Within rVV10, LiI [P3̄m1, trigonal] (+1% [11̄00] uniaxial strain) is found to have an atomic volume of 32 Å^3/atom. When unstrained LiI (Fm-3m) is measured, the volume is 27.00 Å³/atom (diffraction).
AuAgRh₂Hf₈ [I4/mmm, tetragonal] was studied in r2SCAN, where its atomic volume equals 20 Å^3/atom.
In₂AlLaO₆ [R3̄, rhombohedral] was studied in LDA, where its atomic volume equals 13 Å^3/atom.
Within PBEsol, AlAgCs₂Cl₆ [Fm3̄m, cubic] is found to have an atomic volume of 26 Å^3/atom.
Within r2SCAN+D3(BJ), CaClI [C2/m, monoclinic] (at 1.5 GPa) is found to have an atomic volume of 32 Å^3/atom.
Within PET-OMat-S (machine-learned potential), Ag2Rh3Zn [P4/mmm] is found to have an atomic volume of 15 Å^3/atom.
Sr₄GeSe₅ [I4, tetragonal] was studied in LDA, where its atomic volume equals 28 Å^3/atom.
Zn₃Cd₃SeTe₅ [P3m1, trigonal] (at 0.5 GPa) was studied in r2SCAN0, where its atomic volume equals 30 Å^3/atom.
Within HSE06, Ir₃CoTa₂ [R3̄m, rhombohedral] (remark: doubtful: the cells may be in different spin or electronic states, so their differences needn't come from the stated change) is found to have an atomic volume of 15 Å^3/atom.
Within r2SCAN, TiZrC [Pmmn, orthorhombic] is found to have an atomic volume of 15 Å^3/atom.
Within HISS, HfCo₂Si₂ [I4/mmm, tetragonal] is found to have an atomic volume of 13 Å^3/atom.
AlZn₃Ni₄ [I4/mmm, tetragonal] was studied in HSE03, where its atomic volume equals 12 Å^3/atom.